Simulation summary

HSE06 predicts that ferroelectric LiTaO$_3$(11-20) surface in No. 161 (5.2-Å-thick slab) has an E$_{vac}$ − E$_{VBM}$ of 7.4 eV.
Experiment gives TiO2 (P42/mnm) an ionisation energy of 7.57 eV (single crystal, (001) face, UPS work function plus XPS valence-band edge). PBE+U gives columbite TiO$_2$(001) surface (9.8-Å-thick slab) an E$_{vac}$ − E$_{VBM}$ of 6.7 eV.
PBE gives ordered Mg$_{0.5}$Zn$_{0.5}$O(11-20) surface in No. 166 (7.5-Å-thick slab) an E$_{vac}$ − E$_{VBM}$ of 4.7 eV.
r2SCAN predicts that the (010) surface of Al3P2As in Imm2 (17.6 Å film) has an E$_{vac}$ − E$_{VBM}$ of 5.7 eV.
rev-vdW-DF2 predicts that the (110) surface of CaCl2 in Fm-3m (11.7 Å film) has an E$_{vac}$ − E$_{VBM}$ of 6.2 eV.
HSE03 predicts that TlBiTe$_2$(10-10) surface in No. 166 (7.9-Å-thick slab) (remark: doubtful: the step to a band edge, which was taken from another method's bands, may not hold here) has an E$_{vac}$ − E$_{VBM}$ of 4.7 eV.
LDA gives a sheet of BiSbS3 in Cm (2 layers) (remark: doubtful) an E$_{vac}$ − E$_{VBM}$ of 5.8 eV.
PBEsol gives the (110) surface of HfMoN2O2 in C2/m (3.7 Å film) an E$_{vac}$ − E$_{VBM}$ of 6.0 eV.
rev-vdW-DF2 predicts that a 2D sheet of ScSnSbTe$_4$ in No. 160 (thickness 1 layer) (remark: doubtful) has an E$_{vac}$ − E$_{VBM}$ of 4.6 eV.
r2SCAN predicts that the (11-20) surface of Al2NP in R3m (8.7 Å film) has an E$_{vac}$ − E$_{VBM}$ of 5.2 eV.
PBE+D3 gives a neutral Se-on-Te antisite (next to 1 Bi and 2 In) in a sheet of Bi2InSbTe3Se3 (20-atom cell) (remark: doubtful) an E$_{vac}$ − E$_{VBM}$ of 5.4 eV.
PBE gives the (100) surface of Ga4AlN5 in I-4 (14.1 Å film) an E$_{vac}$ − E$_{VBM}$ of 5.6 eV.